First-principles data

Calculations on GdLuSiO$_{5}$ in P2$_{1}$/c, no. 14 with a calculation of Ce³⁺'s light (PBEsol ΔSCF and a learned potential's force constants) yield a spectral width of each of the two Ce³⁺ luminescence bands at room temperature of 303 meV.
Calculations on LaGdSiO$_{5}$ in P2$_{1}$/c, no. 14 with a calculation of Ce³⁺'s light (PBEsol ΔSCF and a learned potential's force constants) yield a spectral width of each of the two Ce³⁺ luminescence bands at room temperature of 319 meV.